Calculated properties

| Compound | Symmetry | Case | Theory | Remark | Result | experiment |
|---|---|---|---|---|---|---|
| Na3AuSe2 | R-3c | - | DFT (r2SCAN) | without LO-TO splitting | highest optical phonon frequency at Γ 247 1/cm | - |
| MnGeO₃ | Pmma, no. 51 | - | HLE17 | not the ground state | net magnetization 1.00 μB per atom | - |
| double perovskite Sr₂AlTaO₆ | Fm-3m, no. 225 | +3% biaxial strain parallel to (110) | r²SCANh | - | computed lowest direct band-gap energy E_dir 4.717 eV | - |
| ordered Sn₀.₄Si₀.₆ | Cm, no. 8 | fixed Ge₂Si₃ cell | DFT (PBEsol) | - | lowest optical phonon frequency at Γ (imaginary shown as negative) -38.69 1/cm | - |
| SnCu | R-3m, no. 166 | - | DFT-LDA | - | volume 17.5 A^3/atom | SnCu (P63/mmc): volume 19.33 Å³/atom (diffraction) |
| Ni3AuSn2 | P6/mmm | - | DFT (PBEsol) | - | B0 137 GPa | - |
| In6P3As2Sb | Pmm2 | - | DFT (r2SCAN) | - | computed lowest direct band-gap energy E_dir 0.258 eV | - |
| PbNi2Sn2O7 | I4/mmm | - | SevenNet-0 (machine-learned potential) | not the ground state | elastic tensor component C44 49.10 GPa; Poisson's ratio (Voigt–Reuss–Hill average) 0.328; polycrystalline P-wave velocity 5.606 km s⁻¹; transverse sound velocity vt of the polycrystalline aggregate 2.835 km s⁻¹; Debye temperature from elastic wave velocities 408.4 K | - |
| RbFeSe₂ | C2/c, no. 15 | -0.8% biaxial strain parallel to (010) | r²SCAN+rVV10 | - | net magnetization 0.00 μB per atom | - |
| Ti₃Fe₂Zn | P4/mmm, no. 123 | - | DFT (r2SCAN) | - | E_f -0.21 eV atom⁻¹ | - |
| Ca6Se3Te2S | C2/m | - | DFT-LDA | doubtful: it includes the strain energy of another functional's geometry | alloy formation enthalpy from the R-3m parent compounds Ca₂SeTe and Ca₂SeS 18.98 meV atom⁻¹ | - |
| wurtzite ZnTe | P63mc | - | HLE17 | - | computed electronic band gap 1.84 eV | ZnTe (P63mc): band gap 2.3 eV (nanostructure, micro-photoluminescence of single nanowires at room temperature) |
| Ag2HgGeSe2Te2 | Fmm2 | - | DFT (r2SCAN) | without LO-TO splitting | highest optical phonon frequency at Γ 241 1/cm | - |
| HgF | I4/mmm, no. 139 | - | PET-OMat-S+D3(BJ) (machine-learned potential) | - | volume 19.1 A^3/atom | volume 18.25 Å³/atom (diffraction) |
| 1T-MnSe₂ | - | +2.25% biaxial strain parallel to (0001) | MS-PBEl | - | density of states N(E) averaged over approximately EF ± 0.2 eV 0.241 states/eV per atom; average Fermi velocity 4.522 10⁵ m/s; spin polarisation in the vicinity of the Fermi level 78.71 %; largest local magnetic moment (spin contribution) 3.362 μ_B | unstrained MnSe2 (pyrite, Pa-3): ordered moment 5 μB (for Mn) |
| ScZr₃Ga₂ | P-4m2, no. 115 | - | AM05 | - | E_f -0.41 eV atom⁻¹ | - |
| CaCu2Ag2 | I4/mmm | - | PET-OMat-S (machine-learned potential) | without LO-TO splitting | highest optical phonon frequency at Γ 239 1/cm | - |
| ScS | P63/mmc | - | r²SCAN-L | - | volume 17.9 A^3/atom | ScS (Fm-3m): volume 17.23 Å³/atom (diffraction) |
| CaIrO3-type MgGeO₃ | - | +2% biaxial (010) strain at constant perpendicular cell length | vdW-DF-cx | - | elastic strain energy 9.829 meV atom⁻¹; ⟨σ∥⟩ (tension positive) 8.617 GPa | - |
| ZnAl₂SnO₆ | P-3m1, no. 164 | - | PBE0 | - | computed lowest direct band-gap energy E_dir 1.265 eV | - |
| GaAl₂N₃ | I-4m2, no. 119 | -1% biaxial strain parallel to (001) | PET-OMat-S+D3(BJ) (machine-learned potential) | - | elastic strain energy 1.946 meV atom⁻¹; ⟨σ∥⟩ (tension positive) -2.927 GPa | - |
| CdZn₄Se₄Te | Imm2, no. 44 | P = 1 GPa | Stillinger-Weber (force field) | - | volume 24.4 A^3/atom | - |
| ZrAuGe₂ | P4/mmm, no. 123 | - | OFR2 | - | E_f -0.38 eV atom⁻¹ | - |
| W₃Mn | Cmmm, no. 65 | - | DFT (r2SCAN) | - | volume 15.2 A^3/atom | - |